compound  space group  system  method  calculated lowest direct band-gap energy E_dir [eV]  expt.
strontium hafnate (SrHfO3)  P4/mbm, no. 127  -  DFT (PBEsol)  3.895  SrHfO3 (Pnma): band gap 6.1 eV (film, spectroscopic ellipsometry)
HfSiO4  C2  -  PBE0  6.925  -
B3 magnesium sulfide  -  -  hybrid DFT (HSE06)  4.443  -
ZrPtS4  P2/m  +1.5% biaxial strain in the (100) plane, other dimensions held  HSE06@PBE  1.848  -